Simulation summary

DFT (r2SCAN) run on CaYSe2F (space group P4/nmm) finished: unit-cell parameter a = 4.003 Å, length of lattice vector c = 14.21 Å
DFT (r2SCAN) run on MgAg2SnTe4 (space group #121), indium at the magnesium position (InMg), 1 in 5 finished: unit-cell parameter a = 6.455 Å, length of lattice vector c = 13.03 Å, ⟨dNN⟩ (dopant site, 4-fold coordination) = 2.847 Å, relative variation of the volume per atom = 0.820 %
rVV10 run on MoVS3Te (space group P3m1), Fe substituting for Mo (3-fold site), 1 in 6 finished: unit-cell parameter a = 3.299 Å, length of lattice vector c = 25.22 Å, ⟨dNN⟩ (dopant site, 3-fold coordination) = 2.307 Å, relative variation of the volume per atom = -1.068 %
DFT-PBEsol run on FeCoAs4 (space group P2/m) finished: unit-cell parameter a = 5.178 Å, unit-cell edge length b = 2.921 Å, length of lattice vector c = 5.874 Å
DFT-PBEsol run on super-Cmcm indium monoantimonide, bismuth at the indium position (BiIn) (site 2 of 2), 1 in 12 finished: unit-cell parameter a = 6.051 Å, unit-cell edge length b = 6.157 Å, length of lattice vector c = 17.90 Å, relative variation of the volume per atom = 1.985 %
DFT (r2SCAN) run on LaAg4Sn (space group #216), lead at the tin position (PbSn), 25% Pb finished: unit-cell parameter a = 8.042 Å, ⟨dNN⟩ (dopant site, 16-fold coordination) = 3.380 Å, relative variation of the volume per atom = 0.616 %
DFT (r2SCAN) run on φ-Mn3Al10 finished: unit-cell parameter a = 7.502 Å, length of lattice vector c = 7.838 Å [experiment: a = 7.543, c = 7.898 Å]
DFT (r2SCAN) run on Ag2GaS3 (space group #9) finished: unit-cell parameter a = 6.794 Å, unit-cell edge length b = 12.16 Å, length of lattice vector c = 6.684 Å, ρ = 4.812 g/cc, mean distance to the closest neighbouring atom = 2.338 Å, β angle of the conventional unit cell = 107.5 degrees
DFT (r2SCAN) run on stannite Cu2ZnSiTe4 (space group I-42m), Sc substituting for Zn, 1 in 5 finished: unit-cell parameter a = 6.035 Å, length of lattice vector c = 11.87 Å, ⟨dNN⟩ (dopant site, 4-fold coordination) = 2.810 Å, relative variation of the volume per atom = 1.733 %
DFT (r2SCAN) run on NiCd3 (space group Pm-3m) finished: unit-cell parameter a = 4.131 Å, ρ = 9.328 g/cc, mean distance to the closest neighbouring atom = 2.921 Å, shortest interatomic contact = 2.921 Å
DFT-PBEsol run on Mn4SnSb3 (space group P-6m2), Pb substituting for Sn, 1 in 4 finished: unit-cell parameter a = 4.005 Å, length of lattice vector c = 10.86 Å, ⟨dNN⟩ (dopant site, 6-fold coordination) = 2.732 Å, relative variation of the volume per atom = 0.649 %
DFT (r2SCAN) run on potassium hexachloromanganate(II) (space group #229) finished: unit-cell parameter a = 8.882 Å